- VMnN [I-4m2]: PBEsol magnetic moment 0.47 μB/atom
- L12 PdCo3: PBEsol magnetic moment 1.40 μB/atom
- ScMn2Sb2 [P-3m1], (0001) in-plane biaxial strain of +2.4%, no out-of-plane cell relaxation: AM05 magnetic moment 0.00 μB/atom
- RuAg2 [Fm-3m], cell parameters taken from RuCu2: PBE magnetic moment 0.59 μB/atom
- K3Mn2Tl [Cmce]: PBE magnetic moment 1.46 μB/atom
- double perovskite Lu2MnNiO6: r2SCAN magnetic moment 0.50 μB/atom [experiment: saturation moment per atom = 0.52 μB (2.5 K, magnetometry)]
- PdMnTe2Se2 [P2/m]: PBEsol magnetic moment 0.40 μB/atom
- TiSi2C2Sn [Imm2]: optB88-vdW magnetic moment 0.17 μB/atom